SnSSe (space group Cm, no. 8), two-dimensional crystal, 1 layer
functional: LDA
remark: doubtful
ionization potential (IP): 6.35 eV

Au2O3 (space group Fdd2, no. 43), (010) slab, 12.8 Å film
functional: LDA
ionization potential (IP): 6.87 eV

SnMg2S3 (space group Immm, no. 71), (010) slab, 5.5 Å film
functional: PBEsol
ionization potential (IP): 4.89 eV

AsPTe3, two-dimensional crystal
functional: r2SCAN
ionization potential (IP): 4.63 eV

zinc-blende InSb, (110) slab, 14.1 Å film
functional: PBE
ionization potential (IP): 4.52 eV
expt.: ionisation energy 4.77 eV (single crystal, (110) face, 300 K, p-type, 5e14 cm-3, photoelectric emission)

WS2 (space group P63/mmc), sheet, 1 layer
functional: LDA
ionization potential (IP): 5.95 eV
expt.: WS2 (R3m): ionisation energy 5.74 eV (film, 1 layer)

SrTe2 (space group Pa-3, no. 205), (001) slab, 4.0 Å film
functional: PBE
ionization potential (IP): 4.53 eV

GaInNSb (space group P3m1, no. 156), (11-20) slab, 3.9 Å film
functional: PBEsol
ionization potential (IP): 4.97 eV